Calculated properties

With LDA, we obtain for Li3Cd (space group Fm-3m) a mean atomic volume of 17 Å³ per atom.

Calculations on WMo₃S₆Se₂ (space group Cm, no. 8) (+4.5% biaxial strain in the (100) plane, other dimensions held) with PBE+D3(BJ) yield a harmonic mean of the directional hole effective masses of 0.655 m_0, an E_strain of 55.42 meV atom⁻¹ and an average in-plane normal stress (+ tensile, − compressive) of 10.28 GPa.

Calculations on CoPt3GeSi3 (space group Pm) (at 8 GPa) with GGA-PBE yield a mean atomic volume of 14 Å³ per atom.

Calculations on Pt8Ge3Si5 (space group Pm) (+0.5% biaxial strain in the (001) plane) with SevenNet-l3i5 (machine-learned potential) yield an E_strain of 0.288 meV atom⁻¹ and an average in-plane normal stress (+ tensile, − compressive) of 0.583 GPa.

With GGA-PBE, we obtain for Cs2Cu2TiSe4 (space group P42/mcm) (at 0.5 GPa) an effective mass of electrons of 0.81 m_0.

Calculations on BePbF₄ (space group Pnma, no. 62) with rev-vdW-DF2 yield a lattice parameter a of 8.953 Å, a cell parameter along the b axis of 5.366 Å, a lattice parameter c of 7.234 Å, a crystallographic density D_x of 5.586 g/cm^3 and a ⟨d_NN⟩ of 1.685 Å. Measurements on BePbF4 (Pnma) find a = 8.435, b = 5.341, c = 6.875 Å (diffraction, on the paper's own axes).

Calculations on TiTa7Al2C6 (space group P3m1) with r²SCAN yield a lattice parameter a of 3.120 Å, a lattice parameter c of 24.13 Å, a crystallographic density D_x of 11.75 g/cm^3, a ⟨d_NN⟩ of 2.268 Å, a shortest C nearest-neighbour distance of 2.121 Å and a distance from carbon to the furthest atom in its first coordination sphere of 2.250 Å.

With GGA-PBE, we obtain for FeCoNi (space group P3m1, no. 156) (+0.5% biaxial strain in the (0001) plane) a lattice parameter a of 2.511 Å, a lattice parameter c of 6.174 Å, a crystallographic density D_x of 8.542 g/cm^3, a ⟨d_NN⟩ of 2.506 Å, a shortest Ni nearest-neighbour distance of 2.503 Å and a distance from nickel to the furthest atom in its first coordination sphere of 2.514 Å.

With GGA-PBE, we obtain for K2SeBr6 (space group Fm-3m) (-0.5% uniaxial strain along [110]) an E_strain of 0.051 meV atom⁻¹ and a uniaxial stress (tension positive) of -0.076 GPa.

With GGA-PBE, we obtain for hexagonal BaTiS3 (space group P63/mmc) a mean atomic volume of 23 Å³ per atom. In the lab, it shows a volume of 22.92 Å³/atom (diffraction).

With HSE06@PBE, we obtain for BiTaO₄ (space group Cmmm, no. 65) a computed direct gap E_g,dir of 3.067 eV. Experimentally, BiTaO4 (P-1) has a band gap of 2.77 eV (powder, UV-visible diffuse reflectance).

Calculations on BaSrHf₂O₆ (space group P4/mmm, no. 123) (+1% uniaxial strain along [110]) with HSE06@PBE yield a computed electronic band gap of 5.4 eV.

With GGA-PBEsol, we obtain for SnFeGe (space group Ima2, no. 46) (spins alternating (100) planes) (remark: doubtful) an electronic density of states near the Fermi level (within about 0.4 eV) of 0.977 states/eV per atom and an energy relative to the ferromagnetically initialized state of 180.4 meV per Fe atom.

With GGA-PBEsol, we obtain for InAlP2 (space group P-4m2) a computed electronic band gap of 1.5 eV. In experiments on Al0.5In0.5P (alloy, F-43m), the smallest direct gap is 2.69 eV (film, 5 K).

With PET-MAD-S 1.6 (machine-learned potential), we obtain for Pt₂AgZn (space group Pmmm, no. 47) (+2% biaxial strain in the (100) plane) a lowest ω_opt(Γ) (< 0 if imaginary) of 67.75 cm^-1.

With GGA-PBE, we obtain for rock-salt TiN (space group Fm-3m) (-4.5% biaxial strain in the (001) plane) an electronic density of states near the Fermi level (within about 0.2 eV) of 0.386 states/eV per atom, an avg. Fermi velocity v_F of 7.473 10⁵ m/s, an E_strain of 94.27 meV atom⁻¹ and an average in-plane normal stress (+ tensile, − compressive) of -39.02 GPa.

With HSE06@PBE, we obtain for GeSi₂O₆ (space group C2, no. 5) (-1.5% uniaxial strain along [001]) a computed electronic band gap of 6.5 eV.

With GGA-PBEsol, we obtain for Ni₃Al₄ (space group C2/m, no. 12) a shortest Al nearest-neighbour distance of 2.375 Å and a distance from aluminum to the furthest atom in its first coordination sphere of 2.487 Å.

Calculations on AgInO₂ (space group Pmma, no. 51) with GGA-PBE (remark: doubtful) yield an electronic density of states near the Fermi level (within about 0.2 eV) of 0.110 states/eV per atom.

Calculations on AgAsSe₂ (space group R3̄m, no. 166) (at 1.5 GPa) with PW91 yield an electronic density of states near the Fermi level (within about 0.2 eV) of 0.119 states/eV per atom.

With PET-MAD-S 1.6 (machine-learned potential), we obtain for Sc₂InAl₂N₅ (space group Immm, no. 71) a mean atomic volume of 10 Å³ per atom.

With r²SCAN, we obtain for Pt₂ZnSn (space group F4̄3m, no. 216) (at 16 GPa) a mean atomic volume of 15 Å³ per atom.

With GGA-PBEsol, we obtain for HfZr₃N₄ (space group P6̄m2, no. 187) a formation energy of -1.9 eV atom⁻¹.

Calculations on thortveitite-type In₂Si₂O₇ (-1% biaxial strain in the (001) plane) with HSE06@PBE yield a computed electronic band gap of 4.8 eV.